DFT results

| formula | space group | system | lab value | functional | remark | result |
|---|---|---|---|---|---|---|
| SiGe4C3 | I-42m | +4.5% biaxial strain in the (100) plane | - | GFN1-xTB (tight binding) | - | theoretical min. direct gap 0.347 eV |
| C4H10Cl2N6O4Zn | P21/c, monoclinic | at 8 GPa | - | DD-RSH-CAM | - | theoretical min. direct gap 8.208 eV |
| CsMg4PAs2 | P4/mmm | - | - | r2SCAN meta-GGA | - | theoretical min. direct gap 1.738 eV |
| CuGaAs2Se6 | P-31c, trigonal | on the lattice of CuGaP2Se6 | - | r2SCAN+D3(BJ) | doubtful: the gap is so narrow that the bands may be crossed or inverted | theoretical min. direct gap 0.145 eV |
| CuNbO3 | R-3, rhombohedral | - | CuNbO3 (C2/m): smallest direct gap = 2.09 eV (powder, diffuse reflectance) | r2SCAN0 | - | theoretical min. direct gap 3.243 eV; median optical transition energy 6.987 eV |
| InTaP2O8 | C2/m, monoclinic | - | - | r2SCANh | - | theoretical min. direct gap 3.921 eV; median optical transition energy 9.033 eV |
| C6H17SbN2O5 | P-1 | on the lattice of C6H17AsN2O5 | - | ωB97X | - | theoretical min. direct gap 9.131 eV |
| C6H15N3O7 | P21, monoclinic | at 1 GPa | - | HISS | - | theoretical min. direct gap 6.267 eV |
| BiSb5Te9 | P3m1, trigonal | on the lattice of InSb5Te9 | - | HSE06+D3(BJ) | - | theoretical min. direct gap 0.411 eV |
| cubic SrTiO3 | Pm-3m | -2.4% biaxial strain in the (111) plane | unstrained SrTiO3 (cubic perovskite, Pm-3m): smallest direct gap = 3.75 eV | DD-r2SCANH | - | theoretical min. direct gap 4.076 eV |
| PbH3Br | Cmc21, orthorhombic | - | - | r2SCAN meta-GGA | - | theoretical min. direct gap 3.751 eV |
| Li5CuO2Te | P4/mmm, tetragonal | - | - | HSE06 hybrid DFT | - | theoretical min. direct gap 2.211 eV |
| ZnCdGe2P2As2 | C2, monoclinic | +3% shear strain between [010] and [100] | - | GGA-PBEsol | - | theoretical min. direct gap 0.346 eV |
| Sr2LuNbO6 | C2/m | on the lattice of Sr2LaNbO6 | - | SCAN+rVV10 | - | theoretical min. direct gap 3.642 eV |
| LaF2I | R-3m, rhombohedral | -1.5% biaxial strain in the (0001) plane | - | HSE06+D3 | - | theoretical min. direct gap 4.660 eV |
| Bi7SbS12 | Pm | - | - | HSE12 | - | theoretical min. direct gap 2.217 eV |